First-principles data

formula; symmetry; case; observed; theory; remark; result
intermetallic RuRhCo2Al4; Pmm2; +1.5% uniaxial deformation along [001], cell otherwise fixed; -; WC; -; density of states within about 0.4 eV of the Fermi level 0.410 states/eV per atom
Al4AsP3; P-43m; +0.75% biaxial strain in the (111) plane; -; DFT (PBE); -; volume 21.7 Å³ per atom
lithium iron sulfide (LiFeS2); P-3m1; +3.6% [0001]/[1-100] shear strain; -; DFT-LDA; -; net magnetic moment 0.24 μB per atom
Al2Cu; C2/m; -; Al2Cu (I4/mcm): volume = 14.96 Å³/atom (diffraction); EAM (force field); doubtful: it relaxed to a cell whose proportions differ from the given one's by over 8%; volume 15.2 Å³ per atom
hafnium titanium oxide (HfTiO4); P2_1/c; +4.5% [001]/[010] shear strain; -; SevenNet-l3i5+D3(BJ) (machine-learned potential); -; "energy relative to the unstrained cell 12.97 meV/atom; shear stress 8.002 GPa"
Hg2SSe; Cm; -; -; revPBE; doubtful: it includes the strain energy of another functional's geometry; energy relative to the Cm order 1.251 meV/atom
GeHfO4; F-43m; -; -; DFT (PBE); doubtful; hole mass (harmonic mean over directions) 2.696 m_e
strontium titanium tin oxide (Sr2TiSnO6); I4/m; uniaxially strained by -0.8% along [001]; -; rigid-ion Morse (force field); doubtful; volume 12.7 Å³ per atom
yttrium bismuth oxide (Y2BiO2); I4/mmm; -0.75% equibiaxial strain in (001); unstrained Y2BiO2 (I4/mmm): band gap = 0 eV (a metal, no gap); DFT (PBE); -; computed band gap 0.00 eV
intermetallic Ag6GaSn; Pmm2; +1.5% equibiaxial strain in (001); -; DFT-LDA; -; density of states within about 0.2 eV of the Fermi level 0.274 states/eV per atom
PtSSe; -; two-dimensional (2D) nanosheet; -; LDA+SOC; doubtful; ionization potential 6.37 eV
GaN; P63/mmc; -; GaN (wurtzite, P63mc): band gap = 3.4 eV (at Γ); PBE0@PBE; -; computed smallest direct gap 3.554 eV
LaYSc2O6; P3m1; -; -; DFT (PBEsol); -; "lattice constant a 3.599 Å; lattice constant c 11.36 Å; density 5.390 g/cm³; mean distance to the nearest neighbour 2.201 Å"
GaAlBN3; P3m1; under 4.5 GPa pressure; -; DFT (PBE); -; mean electron effective mass 0.38 electron masses
RuNi2Si6; I4/mmm; -; -; DFT (PBEsol); -; density of states within about 0.2 eV of the Fermi level 0.279 states/eV per atom
GeNbCSn; P3m1; -; -; DFT (PBEsol); -; "density 6.809 g/cm³; mean distance to the nearest neighbour 2.261 Å; lattice constant a 3.338 Å; lattice constant c 14.97 Å; mean distance from the Nb site to its first shell of neighbours 2.509 Å"
RbSn2As3O12; R-3; -; -; r2SCAN meta-GGA; -; volume 14.7 Å³ per atom
cesium sodium bismuth chloride (Cs2NaBiCl6); P4/mmm; under 8 GPa pressure; Cs2NaBiCl6 (Fm-3m) at ambient pressure: volume = 31.87 Å³/atom (298 K, diffraction); PET-OMat-S (machine-learned potential); -; volume 26.7 Å³ per atom
tantalum niobium carbide (TaNb2C3); Immm; same cell size and shape as TaNb2N3; -; LAK; -; density of states within about 0.2 eV of the Fermi level 0.299 states/eV per atom
lanthanum ruthenium gallium oxide (La2RuGaO6); P4/mmm; -; -; DFT (PBEsol); -; "density 7.641 g/cm³; mean distance to the nearest neighbour 2.098 Å; lattice constant a 3.885 Å; lattice constant c 7.843 Å; mean distance from the Ru site to its 6 nearest neighbours 1.960 Å"
CuAu-ordered GaAlAs2; P-4m2; uniaxially strained by +1.5% along [100]; -; MACE-MPA-0 (machine-learned potential); -; volume 23.7 Å³ per atom
aluminum antimonide (AlSb); -; uniaxially strained by -1% along [111]; unstrained AlSb (F-43m): volume = 28.86 Å³/atom (diffraction); DFT-LDA; -; volume 28.3 Å³ per atom
potassium tantalum oxide (K3TaO8); I-42m; -0.75% equibiaxial strain in (001); -; r2SCAN meta-GGA; -; mean electron effective mass 1.50 electron masses
L10 NiPt; P4/mmm; spins alternating (110) planes; -; r2SCAN meta-GGA; doubtful: it includes the strain energy of another functional's geometry; energy relative to the ferromagnetic start 65.96 meV per Ni atom